Calculated properties

Task: estimate the HSE06@PBE result for tantalum pentoxide (Pmm2, no. 25).
Answer: computed lowest direct bandgap 4.466 eV
Experiment gives Ta2O5 (Amm2) a band gap of 4.0 eV (powder, diffuse reflectance).

Task: estimate the PET-OMat-S (machine-learned potential) result for Hf2Ta3C5 (R-3m, no. 166) (uniaxially strained by -1% along [1-100]).
Answer: V/N 11.6 Å3/atom

Q: What does PBEsol give for L10 NiCu (P4/mmm, no. 123)?
A: The cell length a is 2.465 Å, the c-axis lattice parameter is 3.546 Å, the mass density is 9.425 g/cc, the average distance from each atom to its closest neighbor is 2.465 Å and the shortest interatomic distance involving Ni is 2.465 Å.

Q: What does r2SCAN give for K3FeCo2F9 (P63/mmc, no. 194)?
A: The net spin moment is 0.67 μB per atom.

Q: What does r2SCAN give for AlTaO4 (Cmc21)?
A: The cell length a is 3.601 Å, the unit-cell parameter b is 16.00 Å, the c-axis lattice parameter is 4.941 Å, the mass density is 6.345 g/cc and the average distance from each atom to its closest neighbor is 1.833 Å.
When AlTaO4 (alumotantite, Pbcn) is measured, the density is 7.47 g/cm³.

Q: What does MACE-MPA-0 (machine-learned potential) give for CuPt-ordered In0.5Ga0.5P (R3m, no. 160) (remark: without LO-TO splitting)?
A: The highest-frequency Γ mode without LO–TO splitting is 341 1/cm.
When In0.5Ga0.5P (alloy, F-43m) is measured, the highest zone-centre phonon is 372 cm⁻¹ (infrared transmission).

Q: What does r²SCAN+D3(BJ) give for orthorhombic silicon diselenide (Ibam, no. 72) (+3% biaxial strain in (100), no Poisson relaxation)?
A: The direction-averaged hole mass m_h (harmonic mean) is 1.375 m₀, the strain-induced change in total energy is 9.130 meV per atom and the average in-plane normal stress (+ tensile, − compressive) is 1.706 GPa.

Q: What does LDA give for HfSSe (P3m1, no. 156)?
A: The computed band gap E_g is 0.31 eV.

Q: What does SevenNet-l3i5 (machine-learned potential) give for Pd3Bi2Te2 (R-3m)?
A: The formation energy from the elements is -0.30 eV/atom.

Task: estimate the PBE result for Hf2N2S (P63/mmc, no. 194).
Answer: direction-averaged hole mass m_h (harmonic mean) 0.435 m₀

Q: What does PBE give for AgCd2AlS4 (Pmn21, no. 31) (biaxial ε_∥ = +3%, (001) plane) (remark: doubtful: it includes the strain energy of another functional's geometry)?
A: The strain-induced change in total energy is -4.779 meV per atom.

Q: What does PBE give for Sc2Ga2SiO8 (C2/m, no. 12) (remark: doubtful)?
A: The direction-averaged hole mass m_h (harmonic mean) is 4.726 m₀.